crystal, space group, system, experiment, theory, remark, highest optical phonon frequency at Γ [cm-1]
L12 ZrIr3, Pm-3m, -, -, DFT (r2SCAN), without LO-TO splitting, 206
kotulskite (palladium monotelluride), -, under uniaxial strain of -1.5% in the [0001] direction, -, DFT (PBEsol), without LO-TO splitting, 201
ScPt2Cu, #139, -, -, PET-MAD-S 1.6 (machine-learned potential), without LO-TO splitting, 245
NaAgSe, #216, -, -, PET-OMAD-S+D3(BJ) (machine-learned potential), without LO-TO splitting, 222
Co5IrNi3, #157, -, -, DFT (r2SCAN), without LO-TO splitting, 278
MnHfO3, #148, -, -, MACE-MPA-0 (machine-learned potential), without LO-TO splitting, 595
SrTa2O6, P4/mmm, -, -, DFT (r2SCAN), without LO-TO splitting, 911
Ti3Ta2NbCu3Ru3, #35, -, -, PET-OMat-S (machine-learned potential), without LO-TO splitting, 282
D022 niobium trialuminide, -, -, -, hybrid DFT (HSE06), without LO-TO splitting, 364
Rb2In2PbSn, P4mm, +5.4% shear strain between [001] and [110], -, DFT (r2SCAN), without LO-TO splitting, 137
K2Li2ZrTe4, #21, -, -, r2SCAN+D3(BJ)-ATM, without LO-TO splitting, 390
Mn2OsSi, #47, +2.4% biaxial strain parallel to (100), -, DFT (PBEsol), doubtful; without LO-TO splitting, 347
Ba2AuAs, #225, at the lattice parameters of Ba2AuSb, -, hybrid DFT (HSE06), without LO-TO splitting, 78
GaAl3N3As, P3m1, -, -, hybrid DFT (HSE06), without LO-TO splitting, 730
BaPtCu4, P-6m2, -, -, DFT (PBEsol), without LO-TO splitting, 233
zinc-blende InSb, F-43m, +2.4% uniaxial strain along [110], "unstrained InSb (zinc blende, F-43m): highest zone-centre phonon 180 cm⁻¹ (Raman spectroscopy)", DFT (r2SCAN), without LO-TO splitting, 173
RhPt2Sn, P4/mmm, -, -, DFT (PBEsol), without LO-TO splitting, 203
NbTi3Sb2P2, #156, under uniaxial strain of +3% in the [0001] direction, -, DFT (r2SCAN), without LO-TO splitting, 411
Cd6S2Se3Te, #156, -, -, DFT (r2SCAN), without LO-TO splitting, 285
potassium metaaluminate, #33, at the lattice parameters of AgAlO2, -, hybrid DFT (HSE06), without LO-TO splitting, 1099
ZrTa3Al2C2, #156, -, -, DFT (PBEsol), without LO-TO splitting, 669
Y3Rh2Ag, #123, +0.75% biaxial strain parallel to (001), -, DFT (PBEsol), without LO-TO splitting, 195
La2IrGaSb, P4/mmm, -, -, DFT (PBEsol), without LO-TO splitting, 343
RbInSbH, #156, -, -, DFT (PBEsol), without LO-TO splitting, 1392
CuAl5, Pmmm, -, -, EAM (force field), without LO-TO splitting, 291
CaPtLi2, P4/mmm, on the lattice of CaPtAu2, -, DFT (r2SCAN), without LO-TO splitting, 425
hexagonal vanadium diboride, -, under uniaxial strain of -1.5% in the [0001] direction, -, DFT (r2SCAN), without LO-TO splitting, 929
Ti2Ge, #129, -, -, DFT (PBEsol), without LO-TO splitting, 353
K2VCl3F, #71, -, -, DFT (r2SCAN), not the ground state; without LO-TO splitting, 421
BaScLiSSe2, Cmcm, -, -, DFT (PBEsol), without LO-TO splitting, 450
TlMgYCl6, P312, -, -, DFT (PBEsol), without LO-TO splitting, 288
MgZrSiO5, Cc, -, -, DFT (r2SCAN), without LO-TO splitting, 986